With evGW0@r²SCAN, we obtain for Mg<sub>2</sub>AlVO<sub>6</sub> (magnesium aluminum vanadium oxide) (space group R3) a calculated bandgap of 4.65 eV.
Calculations on Hf<sub>3</sub>Zr<sub>3</sub>GaBi<sub>2</sub> intermetallic (space group P-62m) ((11-20) biaxial strain, ε = +4.5%) with HSE yield a calculated bandgap of 0.00 eV.
With B1WC, we obtain for Ti<sub>2</sub>N<sub>2</sub>BrI (space group Pmm2) (at the lattice parameters of Hf<sub>2</sub>N<sub>2</sub>BrI) a calculated bandgap of 0.81 eV.
Calculations on ZnHfN<sub>2</sub> (zinc hafnium nitride) (space group I4<sub>1</sub>/amd) with LDA yield a calculated bandgap of 0.87 eV.
Calculations on FeCoSi (iron cobalt silicide) (space group Pnma) with LDA yield a calculated bandgap of 0.00 eV.
Calculations on indium monotelluride-I with HISS yield a calculated bandgap of 0.46 eV. When InTe (I4/mcm) is measured, the band gap is 0.22 eV (polycrystal, optical absorption).
With GW (G0W0@r²SCAN), we obtain for Li2ZrF6 (space group P-31m) a calculated bandgap of 11.09 eV.
With HSE03, we obtain for TiWInC (titanium tungsten indium carbide) (space group P6<sub>3</sub>mc) a calculated bandgap of 0.00 eV.
Calculations on Cs<sub>2</sub>PbTe<sub>2</sub> (cesium lead telluride) (space group Ibam) ((001) biaxial strain, ε = +1.2%) with r²SCAN+rVV10 yield a calculated bandgap of 1.88 eV.
Calculations on C<sub>13</sub>H<sub>9</sub>BrN<sub>2</sub>O<sub>2</sub>Se (space group P2<sub>1</sub>/c) with optB86b-vdW yield a calculated bandgap of 1.53 eV.
Calculations on C<sub>6</sub>H<sub>10</sub>S<sub>2</sub> (space group P2<sub>1</sub>/c) ((001) biaxial strain, ε = -1.5%) with HSE06+D3 yield a calculated bandgap of 4.65 eV.
Calculations on Ti3Rh2In3 (space group P-62m) with HSE yield a calculated bandgap of 0.00 eV.
Calculations on MoTlOCl<sub>4</sub> (space group C2) with TASK yield a calculated bandgap of 0.77 eV.
Calculations on HfTaV<sub>2</sub>C<sub>4</sub> (hafnium tantalum vanadium carbide) (space group C2/m) (uniaxially strained by +4.5% along [100], zero transverse strain) with r²SCAN yield a calculated bandgap of 0.00 eV.
Calculations on Zr3Nb3Ir2 (space group Pmm2) (+2.25% shear strain between [100] and [001]) with r²SCAN yield a calculated bandgap of 0.00 eV.
Calculations on Mn5Pt (space group P-62m) with HSE yield a calculated bandgap of 0.00 eV.
Calculations on SnGeSe<sub>2</sub> (space group Pmn2<sub>1</sub>) (+1% strain applied along the [100] axis) with LDA yield a calculated bandgap of 0.51 eV.
Calculations on ZrAlNi<sub>6</sub> intermetallic (space group P4/mmm) (at the lattice parameters of ZrCoNi<sub>6</sub>) with HISS yield a calculated bandgap of 0.00 eV.
With MS1, we obtain for Sr<sub>2</sub>Ge<sub>3</sub>Se<sub>8</sub> (space group C2/m) (at 2 GPa) (remark: doubtful: the gap is so narrow that the bands may be crossed or inverted) a calculated bandgap of 0.13 eV.
Calculations on Mg<sub>2</sub>Ge<sub>2</sub>P<sub>3</sub>As (space group Amm2) (P1 configuration, 50% heteroatomic pairs) with HSE yield a calculated bandgap of 0.00 eV.
Calculations on C<sub>2</sub>HI<sub>5</sub> (space group Pnma) (at 1.5 GPa) with PBE0-1/3+SOC yield a calculated bandgap of 3.32 eV.
With r²SCAN, we obtain for Zr<sub>2</sub>Ti<sub>2</sub>Hg intermetallic (space group Cmmm) a calculated bandgap of 0.00 eV.
Calculations on YZr<sub>4</sub>O<sub>10</sub> (yttrium zirconium oxide) (space group I4/m) with GGA-PBEsol yield a calculated bandgap of 0.00 eV.
Calculations on SiGe<sub>4</sub> (space group R-3m) ((11-20) biaxial strain, ε = +2%) with HSE yield a calculated bandgap of 0.67 eV. Experiment gives unstrained Ge0.8Si0.2 (alloy, Fd-3m) a band gap of 0.86 eV (single crystal).
With HSE, we obtain for CaNiO (calcium nickel oxide) (space group P4<sub>2</sub>/mmc) a calculated bandgap of 0.00 eV.
Calculations on C<sub>8</sub>O<sub>4</sub>Te<sub>2</sub> (space group Pnnm) with DSH yield a calculated bandgap of 2.70 eV.
Calculations on HfMn2Ni9 (space group P4/mmm) (-1.5% uniaxial strain along [100]) with HSE yield a calculated bandgap of 0.00 eV.
With r²SCAN-L, we obtain for Mo<sub>3</sub>WS<sub>8</sub> (molybdenum tungsten sulfide) (space group Imm2) a calculated bandgap of 0.98 eV.
With HSE06+D3, we obtain for C<sub>12</sub>H<sub>10</sub>P<sub>2</sub>Te<sub>2</sub> (space group P1) a calculated bandgap of 1.78 eV.
With r²SCAN, we obtain for W<sub>2</sub>Mo<sub>2</sub>Ni intermetallic (space group P1) ((001) biaxial strain, ε = +1.5%) a calculated bandgap of 0.00 eV.
Calculations on RhSn<sub>2</sub> intermetallic (space group Cmce) (uniaxially strained by +2% along [100], zero transverse strain) with OFR2 yield a calculated bandgap of 0.00 eV. In the lab, unstrained RhSn2 (C16, I4/mcm) shows a band gap of 0 eV (a metal, no gap).
Calculations on C<sub>2</sub>P<sub>2</sub>O<sub>6</sub>S<sub>2</sub> (space group C2/c) (at 6 GPa) with rVV10 yield a calculated bandgap of 1.61 eV.